Compound	Symmetry	Case	Theory	Result	measured
monoclinic InSbTe2	C2/m	at p = 1 GPa	MACE-MPA-0 (machine-learned potential)	V/N 36.6 Å3/atom	-
HgInTeI	P3m1	+0.8% biaxial strain in the (0001) plane	MGGAC	calculated energy gap 1.61 eV	-
orthorhombic PtCo5Al6	Cmmm	at p = 4 GPa	PBEsol+DMFT	max. long-lived d moment (PM state) 0.306 Bohr magnetons; maximum short-time (τ = 0) d-shell moment 1.342 Bohr magnetons; quasi-particle mass in units of the bare band mass 1.569	-
coronene (C24H12)	-	at p = 1 GPa	HISS	calculated energy gap 3.01 eV	C24H12 (P21/c): optical gap = 2.8 eV (film, 100 nm, electron energy-loss spectroscopy)
rhombohedral Ca2OsBiO6	R-3	-	PBEsol+SOC	largest atomic spin magnetic moment 1.551 Bohr magnetons; largest absolute orbital contribution to an atom's magnetic moment 0.110 Bohr magnetons	-
MoPdS4	P21/c	-	r²SCAN	elastic Debye temperature θ_D 435.9 K	-
Hf2Pt3Cu3	Pmmm	-	r²SCAN	DOS within ~0.2 eV of E_F 0.652 states/eV per atom	-
monoclinic CdSiO3	-	-2% strain applied along the [010] axis	r²SCAN	energy relative to the unstrained structure 2.774 meV per atom; uniaxial stress (tension positive) -3.487 GPa	-